DFT results

When MgZnSSe in P-4m2 (+1% biaxial strain in the (001) plane) is calculated with PET-OMAD-S (machine-learned potential), the volume is 22.6 Å3/atom.

When TiPdCuIn in F-43m is calculated with r²SCAN, the volume is 15.7 Å3/atom.

We ran GGA-PBEsol on Y6NiPdAg4 in C2/m and found that its volume is 21.9 Å3/atom.

We ran GGA-PBEsol on SrZrNi2 in P4/mmm and found that its volume is 19.1 Å3/atom.

When Sc2MnAgC in P4/mmm is calculated with r²SCAN, the volume is 16.3 Å3/atom.

We ran GGA-PBEsol on Al2BiSbTe4 in P2/m (at 2 GPa) and found that its volume is 26.2 Å3/atom.

When CoPtF6 in R-3 (+1.6% biaxial strain in the (10-10) plane) is calculated with r²SCAN, the volume is 12.5 Å3/atom. Experimentally, unstrained CoPtF6 (R-3) has a volume of 12.46 Å³/atom (diffraction).

When zinc metagermanate in Pmma is calculated with r2SCAN+rVV10, the volume is 11.5 Å3/atom.

When KLiSO4 in F-43m is calculated with PBEsol+D3(BJ), the volume is 15.7 Å3/atom. As measured, KLiSO4 (P63) has a volume of 14.12 Å³/atom (diffraction).

We ran HISS on La4C3 in I-43d and found that its volume is 22.0 Å3/atom.

When Hf2Zr2CN3 in P3m1 is calculated with SevenNet-l3i5 (machine-learned potential), the volume is 12.3 Å3/atom.

We ran HSE on ordered Cd0.25Hg0.75BiAs in P3m1 and found that its volume is 28.3 Å3/atom.

When Mg5NiO6 in C2/m is calculated with rigid-ion Morse (force field), the volume is 9.5 Å3/atom.

We ran PET-OMAD-S (machine-learned potential) on Sn6PbSi3 in R3m and found that its volume is 30.4 Å3/atom.

When Al3B2As5 in Imm2 is calculated with r2SCAN+rVV10, the volume is 18.8 Å3/atom.

We ran GGA-PBEsol on Nb2RuN in P-6m2 and found that its volume is 13.2 Å3/atom.

We ran MACE-MPA-0+D3(BJ) (machine-learned potential) on CsLiSeO4 in F-43m and found that its volume is 19.6 Å3/atom.

When Bi2OS2 in P4/nmm (+3% biaxial strain in the (001) plane) is calculated with HSE06+D3, the volume is 22.3 Å3/atom.

We ran GGA-PBEsol on AuCrS2 in R-3m (+1% biaxial strain in the (10-10) plane) and found that its volume is 18.4 Å3/atom. When unstrained AuCrS2 (R3m) is measured, the volume is 18.78 Å³/atom (diffraction).

We ran MEAM (force field) on D03 triiron aluminide (+3.6% biaxial strain in the (111) plane) and found that its volume is 12.6 Å3/atom.

When BaHfTe3 in R-3c is calculated with MACE-MPA-0 (machine-learned potential), the volume is 35.0 Å3/atom.

We ran HSE on Ba2Ca4Sr3Mg3 in C2/m and found that its volume is 44.4 Å3/atom.

When ordered AlP0.25As0.25Sb0.5 in R3m is calculated with r²SCAN, the volume is 25.4 Å3/atom.

We ran optPBE-vdW on Sn3Pb2Si3 in P3m1 (+1% biaxial strain in the (10-10) plane) (remark: doubtful: the k-mesh, or the interpolation on it, may be too coarse) and found that its volume is 32.4 Å3/atom.